Computed values

- CoCr2Se4 (C2/m), (001) in-plane biaxial strain of +3%: HSE06 hybrid DFT net moment 1.00 μB/atom
- LaScAl2O6 (P-3m1), +1% uniaxial deformation along [11-20]: optB88-vdW energy relative to the unstrained cell 0.442 meV/atom, uniaxial stress, positive in tension 1.170 GPa
- Mo3Pt5 (Pmm2), +1.2% uniaxial deformation along [100]: r2SCAN meta-GGA lattice constant a 3.996 Å, lattice constant b 5.478 Å, lattice constant c 5.617 Å, density 17.06 g/cm³, mean distance to the nearest neighbour 2.661 Å, shortest distance from Pt to its first shell of neighbours 2.685 Å
- Mo6InSi (P4/mmm), fixed Mo6AlSi cell: MS0 density of states within about 0.2 eV of the Fermi level 0.744 states/eV per atom
- HfZr (P-6m2), under biaxial strain of +3% in the (0001) plane, other dimensions fixed: DFT (PBEsol) (remark: without LO-TO splitting) top optical phonon 121 cm-1
- K2SrPbSn2O7 (P3): WC hole mass (harmonic mean over directions) 4.767 m_e
- Sc2V2O7 (C2/m), ferromagnetic configuration: HSEsol net moment 0.18 μB/atom
- SrScAg2Ga2 (P-3m1), +1.5% uniaxial deformation along [0001]: r2SCAN meta-GGA mean transverse strain -0.162 %
- Pb4SO3 (P-43m): revTPSS volume 24.5 Å³/atom
- Sr2MnNbO6 (Fm-3m): LAK net moment 0.40 μB/atom
- TaNi2Al5 (I4/mmm): HSE06 hybrid DFT lowest optical phonon at the zone centre (negative if imaginary) 128.8 cm⁻¹
- Mn3Ge (Pm-3n): MACE-MPA-0 (machine-learned potential) longitudinal speed of sound in a polycrystal 4.968 km/s, transverse speed of sound in a polycrystal 2.724 km/s, elastic Debye temperature 392.6 K
- NbV2P (Cmcm): PBEsol+DMFT largest lasting moment of a d shell in the paramagnet 0.173 μB, largest instantaneous moment of a d shell 1.841 μB, mass enhancement of the quasiparticles 1.220
- Pt4NiAl2Ru3 (Amm2): DFT (PBEsol) elastic Debye temperature 388.8 K
- MnP-type palladium monogermanide (Pnma), 2.5 GPa: vdW-DF density of states within about 0.2 eV of the Fermi level 0.247 states/eV per atom
- ZnSe (P63mc), -0.8% uniaxial strain along [11-20]: DFT (PBEsol) (remark: without LO-TO splitting) top optical phonon 246 cm-1; vs experiment: unstrained ZnSe (zinc blende, F-43m): highest zone-centre phonon 205 cm⁻¹ (powder, 300 K, Raman scattering)